Simulation summary

Q: What does GGA-PBEsol give for Al<sub>2</sub>Pd<sub>3</sub>Zn (P4/mmm) (constrained to the Mg<sub>2</sub>Pd<sub>3</sub>Zn lattice)?
A: The wavenumber of the lowest-lying optical phonon at the Brillouin zone centre (negative if imaginary) is 70.89 cm-1.

Q: What does HSE give for Zn3SSeTe (No. 44)?
A: The V/N is 23.9 Å3/atom.

Task: estimate the PET-OMat-S (machine-learned potential) result for Ge4C (R3m) (+2% biaxial strain in the (0001) plane).
Answer: wavenumber of the lowest-lying optical phonon at the Brillouin zone centre (negative if imaginary) 48.88 cm-1

Q: What does HSE give for CaBe<sub>5</sub>P<sub>4</sub> (P-3m1)?
A: The calculated minimum direct band gap is 2.159 eV and the harmonic mean of the directional hole effective masses is 0.429 m0.

Task: estimate the GGA-PBEsol result for Ta<sub>2</sub>AuZn (Cmm2).
Answer: electronic density of states near the Fermi level (within about 0.2 eV) 0.579 states/eV per atom, average band velocity magnitude at E<sub>F</sub> 4.881 10⁵ m/s, Voigt–Reuss–Hill shear modulus 47.21 GPa, Hill-averaged Young's modulus 130.1 GPa, polarization-averaged intraband plasma energy 5.378 eV and orientation-averaged ρλ product 10.49 10⁻¹⁶ Ω m²

Q: What does r²SCAN give for LaAg4 (I4/mmm)?
A: The electronic density of states near the Fermi level (within about 0.2 eV) is 0.411 states/eV per atom, the polarization-averaged intraband plasma energy is 4.797 eV, the basal-plane Drude plasma energy ħω_p is 5.057 eV, the intraband plasma frequency ω<sub>p</sub> (E ∥ c) is 4.229 eV, the orientation-averaged ρλ product is 15.88 10⁻¹⁶ Ω m² and the basal-plane resistivity scaling figure of merit (ρ<sub>0λ</sub>) is 14.40 10⁻¹⁶ Ω m².

Task: estimate the r²SCAN result for Zr<sub>4</sub>Ga<sub>3</sub>Si<sub>5</sub> (Cm).
Answer: ρ<sub>calc</sub> 5.706 g/cm^3, nearest-neighbor distance averaged over all atoms 2.622 Å, lattice parameter a 7.527 Å, unit-cell parameter b 7.516 Å, unit-cell edge length c 7.589 Å and conventional-cell β 104.4 °

Q: What does PET-MAD-S 1.6 (machine-learned potential) give for ordered In<sub>0.25</sub>Ga<sub>0.5</sub>Al<sub>0.25</sub>Sb (P3m1)?
A: The wavenumber of the lowest-lying optical phonon at the Brillouin zone centre (negative if imaginary) is 33.16 cm-1, the mean phonon thermal conductivity κ<sub>ph</sub> at a temperature of 300 K is 14.34 W/mK, the lattice thermal conductivity perpendicular to the c axis at 300 K is 16.63 W/mK, the lattice thermal conductivity κ<sub>L</sub> along c at 300 K is 9.753 W/mK and the isotopically pure lattice thermal conductivity κ<sub>pure</sub> at 300 K, averaged over x, y and z is 14.51 W/mK.

Task: estimate the HSEsol result for anti-Ruddlesden–Popper Ca<sub>4</sub>As<sub>2</sub>O.
Answer: calculated minimum direct band gap 2.191 eV

Task: estimate the MS-PBEl result for Sn<sub>3</sub>Se<sub>4</sub>Te<sub>2</sub> (P3m1) (at 2 gigapascals).
Answer: electronic density of states near the Fermi level (within about 0.2 eV) 0.195 states/eV per atom

Task: estimate the revM11 result for ZrGeO<sub>4</sub> (Cmmm) (-2.25% (010) biaxial strain, out-of-plane dimension fixed).
Answer: calculated minimum direct band gap 9.213 eV

Task: estimate the r²SCAN result for HfTiNbGa (P4mm).
Answer: wavenumber of the lowest-lying optical phonon at the Brillouin zone centre (negative if imaginary) 129.9 cm-1

Q: What does GGA-PBEsol give for Sc<sub>3</sub>BC<sub>3</sub> (P4/mmm)?
A: The lattice parameter a is 3.300 Å, the unit-cell edge length c is 7.688 Å, the ρ<sub>calc</sub> is 3.604 g/cm^3 and the nearest-neighbor distance averaged over all atoms is 1.891 Å.

Task: estimate the LDA result for ordered Sc<sub>0.6</sub>Al<sub>0.4</sub>N (Immm) (remark: doubtful).
Answer: effective mass of electrons 0.34 m0

Task: estimate the r²SCAN result for ordered InGa<sub>0.5</sub>Al<sub>0.5</sub>Sb<sub>0.5</sub>As<sub>2.5</sub> (Cm) (+4.5% uniaxial deformation along [001]) (remark: without LO-TO splitting).
Answer: highest Γ-point phonon frequency 346 cm-1

Task: estimate the r²SCAN result for CsKPdO2 (C2/m).
Answer: ΔH<sub>f</sub> -1.10 eV atom⁻¹

Task: estimate the r²SCAN result for Sc<sub>5</sub>FeS<sub>6</sub> (P-31m) (remark: not the ground state).
Answer: bulk elastic modulus 100 GPa

Q: What does GGA-PBEsol give for AgGaS2 (R3m) (remark: without LO-TO splitting)?
A: The highest Γ-point phonon frequency is 370 cm-1.
In the lab, AgGaS2 (I-42d) shows a highest zone-centre phonon of 368 cm⁻¹ (a transverse E mode).

Task: estimate the rVV10 result for LuScSe2BrCl (Pmm2).
Answer: V/N 27.5 Å3/atom

Task: estimate the PET-MAD-S 1.6 (machine-learned potential) result for CuAuZnGeS<sub>4</sub> (I-4).
Answer: V/N 19.8 Å3/atom

Q: What does PET-OMat-S (machine-learned potential) give for HfZrTa2V4Ge4 (I4mm)?
A: The ΔH<sub>f</sub> is -0.52 eV atom⁻¹.

Q: What does HSE give for ZnCd<sub>2</sub>Se<sub>3</sub> (P3m1) (-2% uniaxial deformation along [0001])?
A: The calculated minimum direct band gap is 1.648 eV, the energy relative to the unstrained structure is 2.471 meV/atom and the longitudinal stress in uniaxial tension (+) or compression (−) is -1.445 GPa.
In the lab, unstrained ZnCd2Se3 (alloy, P63mc) shows a band gap of 1.99 eV (295 K, photoluminescence).

Q: What does LDA give for Fr<sub>2</sub>KLuI<sub>6</sub> (Fm-3m)?
A: The wavenumber of the lowest-lying optical phonon at the Brillouin zone centre (negative if imaginary) is -25.16 cm-1.

Task: estimate the PBEsol+D3(BJ) result for ordered CdGe<sub>0.5</sub>Si<sub>0.5</sub>Bi<sub>2</sub> (I-4) (at 3 gigapascals).
Answer: electronic density of states near the Fermi level (within about 0.2 eV) 0.073 states/eV per atom